DFT results

cubic BAs in F-43m, +3% uniaxial strain along [001], other dimensions held by GGA-PBEsol => computed smallest direct gap 3.050 eV; vs observed: unstrained BAs (F-43m): smallest direct gap = 4.12 eV (298 K, ellipsometry)
SrCaLa<sub>2</sub>Pt in P4/mmm, #123 by HSE => density of states within about 0.2 eV of the Fermi level 0.847 states/eV per atom
Cu<sub>3</sub>In<sub>4</sub> in Cmmm, #65, same cell size and shape as Rh<sub>3</sub>In<sub>4</sub> by GGA-PBEsol => density of states within about 0.2 eV of the Fermi level 0.327 states/eV per atom
RuCuAl in P-3m1, #164 by HSE => formation energy -0.36 eV per atom
MgScTiCSn in Pmmm, #47, uniaxial strain ε = +0.75% along [010] by HSE (remark: without LO-TO splitting) => highest zone-center phonon 590 cm⁻¹
Ba<sub>3</sub>Sc<sub>4</sub>O<sub>9</sub> in R-3, #148 by DD-r²SCANH => computed band gap 5.99 eV
SrBaNI in P-6m2 by r²SCAN => density 5.162 g/cm³, mean distance to the nearest neighbour 2.937 Å, lattice constant a 4.104 Å, lattice constant c 16.13 Å, mean distance from the Ba site to its 3 nearest neighbours 2.789 Å
TaNb<sub>5</sub> in C2/m, #12 by optB86b-vdW => density of states within about 0.2 eV of the Fermi level 1.481 states/eV per atom
La<sub>3</sub>Au<sub>3</sub>SbP<sub>2</sub>H<sub>3</sub> in R3, #146 by r²SCAN => volume 18.9 Å³ per atom
MoPt<sub>5</sub> in Cmmm, #65 by r²SCAN+rVV10 => formation energy -0.21 eV per atom
SnMoS2Se2 in P3m1 by optB88-vdW (remark: doubtful: it includes the strain energy of another functional's geometry) => formation energy -0.42 eV per atom
CBrN in Pmmn by r²SCAN+D3(BJ) => volume 21.8 Å³ per atom
CaCu<sub>4</sub>In in F-43m, #216, +1.5% strain along [001], no Poisson relaxation by HSE (remark: without LO-TO splitting) => highest zone-center phonon 226 cm⁻¹
LiO (lithium peroxide) in P-62m, #189, uniaxial strain ε = +1% along [1-100] by DFT-LDA => volume 7.9 Å³ per atom; vs observed: unstrained LiO (P63/mmc): volume = 8.47 Å³/atom (diffraction)
ordered Sb<sub>2</sub>Se<sub>2</sub>Te<sub>0.5</sub>S<sub>0.5</sub> in P2/m, #10, (001) plane strained biaxially by -1.5% by rVV10 => energy relative to the unstrained cell 3.258 meV/atom, mean in-plane stress, positive in tension -1.232 GPa
GaSiSb in P-3m1, #164 by HSE => shear modulus (Hill average) 41.94 GPa, Young's modulus (Hill average) 103.0 GPa, elastic constant C11 119.5 GPa, elastic constant C12 34.74 GPa, elastic constant C13 29.03 GPa, elastic constant C33 144.7 GPa
SrVF6 in R-3m, +2% biaxial strain in the (11-20) plane, other dimensions held by PBEsol+U => largest spin moment on one atom 0.973 μB
Ru<sub>2</sub>Si in P-62m, #189 by GGA-PBEsol => formation energy -0.33 eV per atom
K<sub>2</sub>H<sub>6</sub>GeO<sub>6</sub> in R-3, #148 by optPBE-vdW => computed smallest direct gap 4.082 eV
HfAg<sub>5</sub> in P4/mmm, #123 by rev-vdW-DF2 => density of states within about 0.4 eV of the Fermi level 0.512 states/eV per atom
Ti<sub>3</sub>N in P6<sub>3</sub>22, #182 by r²SCAN => density of states within about 0.2 eV of the Fermi level 0.472 states/eV per atom
CsInF<sub>2</sub>Cl<sub>2</sub> in P4/mmm, #123 by PET-MAD-S 1.6 (machine-learned potential) => formation energy -2.37 eV per atom
Au<sub>2</sub>GeSSe<sub>2</sub> in Cmc2<sub>1</sub>, #36 by GGA-PBEsol => formation energy -0.08 eV per atom
AuAg4In in P2/m by r²SCAN (remark: doubtful: the k-mesh, or the interpolation on it, may be too coarse) => lattice constant a 4.071 Å, lattice constant b 4.147 Å, lattice constant c 6.711 Å
Ta<sub>2</sub>V<sub>2</sub>CN<sub>3</sub> in P3m1, #156 by GGA-PBEsol => density of states within about 0.2 eV of the Fermi level 0.423 states/eV per atom, shear modulus (Hill average) 224.6 GPa, Young's modulus (Hill average) 551.0 GPa, elastic constant C11 610.8 GPa, elastic constant C12 201.6 GPa, elastic constant C13 141.2 GPa
Hf4AgCu in P4/mmm by HSE => volume 19.9 Å³ per atom
MnGeF<sub>6</sub> in P-1, #2 by vdW-DF2 (remark: doubtful: it includes the strain energy of another functional's geometry) => formation energy -2.55 eV per atom
SnPbCl<sub>2</sub>I<sub>2</sub> in P-1, #2 by rVV10 (remark: doubtful: it relaxed to a cell whose proportions differ from the given one's by over 8%) => longitudinal speed of sound in a polycrystal 2.324 km/s, transverse speed of sound in a polycrystal 1.016 km/s, elastic Debye temperature 103.9 K
ordered Sr<sub>0.8</sub>Ca<sub>0.2</sub>S in I4/mmm, #139 by mBEEF => volume 27.3 Å³ per atom
B19 MoIr, (001) plane strained biaxially by +1% by MACE-MPA-0 (machine-learned potential) => lowest optical phonon at the zone centre (negative if imaginary) 101.3 cm⁻¹
ordered BiTeSe<sub>0.5</sub>S<sub>0.5</sub> in P-1, #2 by rev-vdW-DF2 (remark: without LO-TO splitting) => highest zone-center phonon 252 cm⁻¹
KNa2CuO2 in I4/mmm by r²SCAN (remark: without LO-TO splitting) => highest zone-center phonon 635 cm⁻¹